Simulation summary

| Formula | Space group | Case | Functional | Remark | Result | measured |
|---|---|---|---|---|---|---|
| Ga5RhLa | P4/mmm, No. 123 | - | optB88-vdW | - | electronic density of states near the Fermi level (within about 0.4 eV) 0.339 states/eV per atom | - |
| Pd14MnNb | P4/mmm, No. 123 | neutral Pd vacancy (site 3 of 5), supercell size: 32 atoms, reference: pure elements | PET-OMat-S (machine-learned potential) | - | formation energy E_f 1.53 eV | - |
| PtIr3 | I4/mmm, No. 139 | (100) surface, 7.7 Å thick film | DFT-r2SCAN | - | work function φ 5.69 eV | - |
| TaMo3C2N2 | P-6m2 | Cl substituting for C, 1 in 8 | DFT-PBEsol | - | substitution energy 1.98 eV | - |
| Mn2TiGe | Fm-3m, No. 225 | Ti-site Ta, sublattice concentration 1/8 | DFT-r2SCAN | doubtful | substitution energy 0.71 eV | - |
| Al2In3N4As | R3m, No. 160 | (11-20) surface, 7.0 Å thick film | HSEsol | - | IP 5.29 eV | - |
| IrPTe | Pca2_1, No. 29 | P-site As, sublattice concentration 1/8 | DFT-PBEsol | - | substitution energy 0.41 eV | - |
| Rh2AgSi | P4/mmm | - | SCAN+rVV10 | - | electronic density of states near the Fermi level (within about 0.2 eV) 0.442 states/eV per atom; ⟨v_F⟩ 5.495 10⁵ m/s | - |
| Al2InN2P | Cm, No. 8 | neutral P vacancy (next to 4 Al), 36-site supercell | DFT-PBEsol | - | computed maximum gap around the Fermi energy 0.669 eV; computed E_gap (HOMO-LUMO) 0.000 eV | - |
| Hg2Cd3STe4 | P1, No. 1 | (010) surface, 6.7 Å thick film | DFT-r2SCAN | - | IP 5.43 eV | - |
| Mg2Sc3Pd4 | P-3m1 | - | SevenNet-l3i5 (machine-learned potential) | - | bulk modulus K 76 GPa | - |
| CdGaAsS | R3m | - | PET-MAD-S 1.6 (machine-learned potential) | - | elastic constant C44 25.94 GPa; Poisson's ratio from the Hill-averaged bulk and shear moduli 0.293; longitudinal wave velocity of the polycrystalline aggregate 4.463 km s⁻¹; transverse elastic wave velocity in the polycrystal 2.414 km s⁻¹; θ_D from elastic constants 278.1 K | - |
| SrCuMnGe2 | I-4m2 | (100) surface, 8.4 Å film | DFT-PBEsol | - | work function φ 3.78 eV | - |
| AlPt4Sr2Si3 | P-4m2, No. 115 | neutral Pt vacancy (site 3 of 3), 30-site supercell | DFT-PBEsol | - | electronic density of states near the Fermi level (within about 0.4 eV) 0.449 states/eV per atom | - |
| RbNaZnS2 | C2/c | - | DFT-r2SCAN | - | electron effective mass m* 0.29 m_e | - |
| Ga2ScF9 | P-3m1, No. 164 | - | PET-MAD-S 1.6 (machine-learned potential) | - | θ_D from elastic constants 537.4 K | - |
| ScAsTe | P4/nmm, No. 129 | (100) surface, 7.8 Å thick film | DFT-r2SCAN | - | surface energy σ 0.69 J m-2 | - |
| TaPt2Se3Te3 | Cm | (010) surface, 7.7 Å film | SOGGA | - | computed direct gap E_g,dir 0.194 eV | - |
| HgCd2Se2Te | Cm, No. 8 | - | Stillinger-Weber (force field) | without LO-TO splitting | highest-frequency Γ mode without LO–TO splitting 243 cm⁻¹ | - |
| Ga3Cs2 | I4/mmm, No. 139 | (101) surface, 11.6 Å thick film | WC | - | work function φ 1.38 eV | - |
| Co6V7 | R-3m, No. 166 | (10-11) surface, 8.0 Å thick film | DFT-HSE06 | doubtful: it includes the strain energy of another functional's geometry | surface energy σ 3.27 J m-2 | - |
| InAl3P3As | R3m | neutral P vacancy (next to 1 Al and 3 In), 32-atom cell, from the pure elements | DFT-PBEsol | doubtful | formation energy E_f 2.37 eV | - |
| zircon-type VScO4 | - | (110) surface, 4.8 Å thick film | DFT-r2SCAN | - | computed direct gap E_g,dir 3.128 eV | bulk VScO4 (I41/amd): optical gap = 3.49 eV (77 K, lowest band of the luminescence excitation spectrum) |
| TaTi | Cmmm, No. 65 | (010) surface, 8.0 Å thick film | DFT-PBEsol | - | surface energy σ 1.66 J m-2 | - |